DFT results

* Ge2N2O [Cmc21]: PBEsol average volume per atom 14.0 Å3/atom [expt.: volume = 13.68 Å³/atom (diffraction)]
* Ga$_{4}$PN$_{3}$ [No. 215]: PBE+D3(BJ) average volume per atom 13.5 Å3/atom
* Ga$_{5}$P$_{2}$As$_{2}$Sb [No. 160], ε$_{biax}$ = +1.5% in the (0001) plane: PET-OMAD-S (machine-learned potential) average volume per atom 23.2 Å3/atom
* In$_{3}$PAs$_{2}$ [No. 156], uniaxial strain ε = +1% along [0001]: PET-OMat-S (machine-learned potential) average volume per atom 28.7 Å3/atom